Fe2Al3Si (Fd-3m): calculated and measured properties

Lattice constant a: calculated: r²SCAN 10.67 Å; GGA-PBE 10.75 Å | expt.: 10.806 Å (single crystal, single-crystal X-ray diffraction)